Task: estimate the MACE-MPA-0 (machine-learned potential) result for the Pd-Au-Ag-In compound PdAuAgIn [#216].
Answer: elastic stiffness c11 95.02 GPa, elastic stiffness c12 109.1 GPa and elastic stiffness c44 48.92 GPa

Q: What does r2SCAN give for In2GaP3 (indium gallium phosphide) [#44]?
A: The ΔH_f is -0.41 eV atom⁻¹.

Q: What does MACE-MPA-0 (machine-learned potential) give for Fe3Ni6GeSi2 [P-3m1]?
A: The elastic stiffness c11 is 257.5 GPa, the elastic stiffness c12 is 149.8 GPa, the elastic stiffness c13 is 113.7 GPa, the elastic stiffness c33 is 293.3 GPa and the elastic stiffness c44 is 18.36 GPa.

Task: estimate the r2SCAN+D3(BJ) result for RuBr3 (ruthenium bromide) [#193] (under biaxial strain of +2.4% in the (0001) plane).
Answer: density of states N(E) averaged over approximately E_F ± 0.2 eV 0.711 states/eV per atom, strain energy per atom 2.229 meV atom⁻¹ and average of the two in-plane principal stresses (tension taken as positive) 0.630 GPa

Task: estimate the PBE+D3(BJ) result for WZrTe4 (tungsten zirconium telluride) [#11].
Answer: volume per atom 26.6 Å³ per atom

Q: What does r2SCAN+D3(BJ) give for ZrSnS4 [P-3m1]?
A: The ΔH_f is -1.24 eV atom⁻¹.

Q: What does PET-OMAD-S (machine-learned potential) give for the Ba-Sr-Hg-Bi compound BaSrHgBi2 [#156] (remark: without LO-TO splitting)?
A: The highest Γ-point phonon frequency is 120 cm^-1.

Q: What does PBEsol0 give for TlBiSe2 (thallium bismuth selenide) [#166]?
A: The computed lowest direct band-gap energy E_dir is 1.073 eV.

Task: estimate the PBE result for ordered AuCl0.5Br0.5 [#109].
Answer: average electron effective mass 1.04 m0

Q: What does PBEsol give for the Ru-Cu-Ag compound RuCuAg [#107] (under biaxial strain of +1.5% in the (110) plane)?
A: The density of states N(E) averaged over approximately E_F ± 0.2 eV is 0.883 states/eV per atom, the avg. Fermi velocity v_F is 3.954 10⁵ m/s, the strain energy per atom is 2.929 meV atom⁻¹ and the average of the two in-plane principal stresses (tension taken as positive) is 2.363 GPa.

Task: estimate the r2SCAN result for the Nb-Cu-Al compound Nb2CuAl [#47] (under biaxial strain of -0.5% in the (001) plane).
Answer: largest Al–ligand distance in the first coordination shell 2.825 Å and relative change in the (001) interplanar spacing 0.440 %

Task: estimate the GFN1-xTB (tight binding) result for CaTi2O4 [Cmcm] (+1.6% uniaxial strain along [010], other dimensions held).
Answer: density of states N(E) averaged over approximately E_F ± 0.4 eV 0.745 states/eV per atom, strain energy per atom 2.282 meV atom⁻¹ and uniaxial tensile stress (negative in compression) 5.296 GPa

Q: What does PBEsol give for Cl1 F2 La2 Sb1 [#99] (at the lattice parameters of La2AsF2Cl)?
A: The computed band gap is 0.00 eV.

Q: What does PBEsol give for ordered InTe0.5S0.5 [#166]?
A: The density of states at the Fermi energy is 0.496 states/eV per atom and the avg. Fermi velocity v_F is 8.101 10⁵ m/s.

Q: What does optB86b-vdW give for the Pt-Ni compound PtNi2 [#71]?
A: The magnetization M is 0.55 μ_B/atom.

Q: What does PBEsol give for Mn2NBr [P3m1] (on the lattice of Co2NBr)?
A: The average distance from each atom to its closest neighbor is 1.973 Å and the mean first-shell distance at the Mn site is 1.838 Å.

Q: What does PBE give for Ga2AlN3 [R3] (+2.4% biaxial strain in the (0001) plane)?
A: The softest optical mode frequency at q = 0 (negative if unstable) is 153.6 cm^-1 and the direction-averaged optical dielectric constant is 5.601.

Q: What does r2SCAN give for K1 S2 Sb1 [#166]?
A: The ΔH_f is -0.79 eV atom⁻¹.

Task: estimate the AM05 result for In3Ga3AlSb7 (indium gallium aluminum antimonide) [#160] (-2% uniaxial strain parallel to [0001]).
Answer: computed band gap 0.00 eV

Q: What does non-SCC DFTB (tight binding) give for orthorhombic tridymite (SiO2) [#20] (under biaxial strain of -1% in the (001) plane)?
A: The volume per atom is 13.6 Å³ per atom.
When unstrained SiO2 (C2221) is measured, the volume is 15.08 Å³/atom (diffraction).

Q: What does LAK give for YFeO3 [R-3c] (remark: doubtful: it includes the strain energy of another functional's geometry)?
A: The ΔH_f is -2.70 eV atom⁻¹.

Q: What does PET-OMat-S (machine-learned potential) give for TaHf2C3 (tantalum hafnium carbide) [#71]?
A: The bulk modulus B_0 is 257 GPa.

Task: estimate the GFN1-xTB (tight binding) result for Ge5 Si7 [#156].
Answer: volume per atom 22.9 Å³ per atom

Task: estimate the HSE06@PBE result for TaIrS4 [Pmn21] (+1.6% biaxial strain in the (001) plane).
Answer: computed band gap 1.11 eV

Q: What does PBE give for cubic ZrO2?
A: The softest optical mode frequency at q = 0 (negative if unstable) is 219.9 cm^-1.

Task: estimate the PBEsol result for C1 Ge2 Si2 Sn1 [#156].
Answer: a 3.722 Å, lattice parameter c 9.587 Å, ρ_calc 4.796 g cm⁻³ and average distance from each atom to its closest neighbor 2.209 Å

Task: estimate the PBEsol result for Mg6CdZnO8 (magnesium cadmium zinc oxide) [#65].
Answer: computed band gap 1.92 eV

Q: What does PBEsol give for the Ag-Sn compound Ag2Sn [#166]?
A: The ΔH_f is 0.05 eV atom⁻¹.

Task: estimate the vdW-DF-cx result for K3LaBr6 (potassium lanthanum bromide) [#225].
Answer: ΔH_f -2.07 eV atom⁻¹

Task: estimate the optB88-vdW result for the V-Cr-Ga compound V3Cr3Ga2 [#25].
Answer: density of states N(E) averaged over approximately E_F ± 0.2 eV 1.041 states/eV per atom

Q: What does SCAN give for YLuAl2O6 (yttrium lutetium aluminum oxide) [#164] (5 GPa)?
A: The computed lowest direct band-gap energy E_dir is 4.889 eV.

Task: estimate the PBEsol result for Ge1 Ni2 Pt2 Si3 [#6] (under biaxial strain of -1.6% in the (100) plane).
Answer: density of states N(E) averaged over approximately E_F ± 0.2 eV 0.324 states/eV per atom and average of the two in-plane principal stresses (tension taken as positive) -4.641 GPa